Formula  Symmetry  Case  Method  Remark  Result  expt.
orthorhombic C1 Hf3 Sb1 (021)  Cmcm  -  r2SCAN  -  specific surface energy 1.88 J m⁻²  -
K2PbCr2O8  R-3m  -  r2SCAN+rVV10  -  mass density 4.51 g cm⁻³; formation energy with respect to competing phases -19 meV per atom; E_coh 4.72 eV per atom  -
tetragonal Cl2 F2 Hg1 Rb2  I4/mmm  -  optB86b-vdW  -  heat of formation -1.98 eV per atom  -
orthorhombic In2 O6 Sn1 Zn1  Ibca  gap: HSE06, wavelength: 589, thickness: 500  r2SCAN with independent particles and HSE06's gap, where absorption reaches 1 per μm  1.00 eV above the gap  absorption onset (α = 1 μm⁻¹) 3.65 eV  -
orthorhombic Mo1 Nb1 Ta1  Fmm2  -  r2SCAN  -  magnetic moment 0.00 μ_B/atom  -
CsCl-type RhZn  -  -  r2SCAN  -  modulus of elasticity in shear 84 GPa; modulus of elasticity 220 GPa  -
RuGe2  C2/m  -  r2SCAN  -  elongation of the crystal's equilibrium form 1.12; flatness of the Wulff construction 1.18; dominant facet family's share of the equilibrium crystal shape (ECS) area 17.3 %; surface energy weighted by Wulff facet area fractions 1.29 J m⁻²; 5 nm particle formation energy -0.063 eV per atom; sphericity of the equilibrium crystal shape 0.92  -
monoclinic Al1 O4 Ta1  C2/m  -  r2SCAN+rVV10  -  atomic volume 11.7 Å3/atom  volume = 11.73 Å³/atom (diffraction)
double perovskite Sr₂CdWO₆  P2₁/c  -  HSE06  -  computed E_gap 4.74 eV  -
trigonal Cu2 Li1 S2 (101̄1)  P3̄m1  -  r2SCAN  -  E_vac − EF 5.31 eV  -
hexagonal Mo7 S16 V1  P6̄m2  -  r2SCAN+rVV10  -  bulk modulus K 59 GPa  -
NaSbF6  Fm-3m  -  HSE06  -  computed E_gap 7.74 eV  -
monoclinic S1 Te2 Zn3  Cc  -  r2SCAN+rVV10  -  atomic volume 24.9 Å3/atom  -
cubic Co4 Mn1 Nb1  F4̄3m  -  r2SCAN  -  modulus of elasticity in shear 76 GPa; modulus of elasticity 200 GPa  -
trigonal O2 Sn3 Sr9  P3̄m1  Nᵢ defect  the study of a defect (r2SCAN, against HSE06's band edges)  -  energy of formation of the defect with the Fermi energy at the gap centre, in the growth limit that favours it -0.94 eV; interstitial formation energy at mid-gap (elemental reference) -3.28 eV  -
monoclinic O6 Pb4 Ti1  Cc  -  HSE06  -  computed Eg (direct) 3.37 eV  -
orthorhombic Gd2 O4 Sr1  Pnma  Cuᵢ defect  r2SCAN  -  Cu binding energy (one added atom) -4.56 eV; relaxation volume of one Cu interstitial 20.8 Å³; difference in total cell magnetic moment (with minus without one interstitial Cu atom) 1 μB  -
Zn2Sn2Sb3As  C2  -  derived from HSE06, and from the study of doping limits (r2SCAN+rVV10, against HSE06's band edges)  -  separation of the n-type and p-type Fermi-level pinning energies 0.97 eV  -
orthorhombic Hf1 Pt2  Cmcm  -  r2SCAN  -  atomic volume 17.2 Å3/atom  -
tetragonal Ba1 Zn12 (101)  I4/mmm  -  r2SCAN  on the first side of (101), O next to Ba, H to Ba and Zn  H₂O dissociation barrier starting from the gas-phase molecule at the r2SCAN level 0.39 eV; r2SCAN H₂O* dissociation barrier 1.06 eV; TS energy for H₂O bond scission calculated with the r2SCAN meta-GGA 0.395 eV  -
CaMo5O8  P21/c  -  HSE06  -  magnetic moment 0.00 μ_B/atom  -
cubic Nd2 O7 Sn2  Fd3̄m  -  HSE06  4f levels left out  computed Eg (direct) 4.45 eV; computed band-gap energy (incl. SOC) 4.43 eV  band gap = 3.5 eV (pyrochlore)
tetragonal Mn1 O4 Sn1 Zn1  P4₁22  -  r2SCAN+U  -  bulk modulus K 154 GPa  -
monoclinic F32 H16 N16 O48 Th1 Xe15  Cm  -  r2SCAN+D4  -  atomic volume 14.5 Å3/atom  -
monoclinic Cs2 Sb3 Te6 (112̄)  C2/m  -  r2SCAN+rVV10  -  specific surface energy 0.27 J m⁻²  -
monoclinic Cl9 K2 Nb3  C2/m  Hᵢ defect  r2SCAN+rVV10, against HSE06's band edges  -  deepest defect level measured from the nearest band edge 0.53 eV; donor level below the CBM 1.00 eV; formation energy of interstitial H⁺ with the Fermi level at the valence band maximum 0.07 eV  -
orthorhombic Cd1 Cs1 Lu1 Te3  Cmcm  -  derived from HSE06, and from the study of doping limits (r2SCAN+rVV10, against HSE06's band edges)  -  separation of the n-type and p-type Fermi-level pinning energies 2.05 eV  -
orthorhombic Bi1 Gd1 S3  Pnma  -  r2SCAN  with most of the surface rearranged  surface energy weighted by Wulff facet area fractions 0.38 J m⁻²; dominant facet family's share of the equilibrium crystal shape (ECS) area 52 %; flatness of the Wulff construction 1.06; elongation of the crystal's equilibrium form 1.65; sphericity of the equilibrium crystal shape 0.86; 5 nm particle formation energy -1.274 eV per atom  -
orthorhombic O3 Rb2 Ti1  Cmcm  -  r2SCAN+rVV10  -  atomic volume 17.1 Å3/atom  -
tetragonal Ga1 Hg1 In1 S4  I4̄  -  r2SCAN  -  bulk modulus K 37 GPa  -
Ca2PtN2  C2/m  -  r2SCAN+rVV10  -  magnetic moment 0.00 μ_B/atom  -
tetragonal O4 Ru1 Sr1  I4₁/a  -  r2SCAN, at 300 K with vibrations  -  r2SCAN volume at room temperature including vibrational effects 14.75 Å3/atom  -